Computed values

[vdW-DF] InGaSSe (P6_3mc), +2.25% shear strain between [1-100] and [0001]: computed band gap = 0.5 eV
[PET-OMAD-S (machine-learned potential)] YLaAl2Si2 (P-3m1): C44 = 61.61 GPa, Poisson's ratio (Voigt–Reuss–Hill average) = 0.236, speed of sound (longitudinal, polycrystalline) = 5.729 km/s, transverse sound velocity v_t of the polycrystalline aggregate = 3.366 km/s, Debye temperature derived from elastic moduli = 402.6 K
[vdW-DF-cx] ScNb2Pt6Ni3 (C2/m) (remark: doubtful: it includes the strain energy of another functional's geometry): formation energy referenced to the P4/mmm phases of ScPt2Ni and NbPt2Ni = -56.72 meV per atom
[DFT (r2SCAN)] BAl4As5 (I-4): lowest optical-branch frequency at the BZ center (negative for an imaginary mode) = 125.6 cm⁻¹, average high-frequency dielectric constant = 9.019, orientationally averaged refractive index in the long-wavelength limit = 3.003, optical anisotropy Δn (n_e − n_o) = 0.004
[DFT (PBEsol)] VGeP (P4/nmm): mean atomic volume = 14 Å³/atom
[WC] Cs3F2Br (P-3m1): computed E_g^dir = 4.161 eV
[hybrid DFT (HSE06)] AgInSe2 (R-3m), +0.75% uniaxial strain along [1-100]: mean atomic volume = 23 Å³/atom [lab value: unstrained AgInSe2 (I-42d): volume 27.00 Å³/atom (diffraction)]
[hybrid DFT (HSE06)] ScLaRu2Sn2 (P4mm): computed band gap = 0.0 eV
[DFT (PBEsol)] W2IrNi (Pmm2): K_0 = 324 GPa
[SevenNet-0 (machine-learned potential)] LiPbBr3 (P2_1/m): Debye temperature derived from elastic moduli = 78.65 K
[MS-PBEl] Na3Ag2AuF6 (C2/m), -1.6% biaxial strain in the (001) plane: computed band gap = 2.2 eV
[MACE-MPA-0 (machine-learned potential)] Y3ScO6 (R-3), -1% uniaxial strain along [11-20]: mean atomic volume = 14 Å³/atom
[PET-OMat-S (machine-learned potential)] NiAs-type BaO: lowest optical-branch frequency at the BZ center (negative for an imaginary mode) = 78.02 cm⁻¹
[DFT-LDA] Y2HfIn3 (P4/mmm): D(E) averaged from about 0.2 eV below to about 0.2 eV above E_F = 0.924 states/eV per atom
[PET-OMat-S (machine-learned potential)] Zn8S3SeTe4 (P3m1): ΔH_f = -0.6 eV/atom
[DFT (PBEsol)] ordered NbMo0.5W0.5 (Ama2): speed of sound (longitudinal, polycrystalline) = 5.021 km/s, transverse sound velocity v_t of the polycrystalline aggregate = 1.944 km/s, Debye temperature derived from elastic moduli = 256.5 K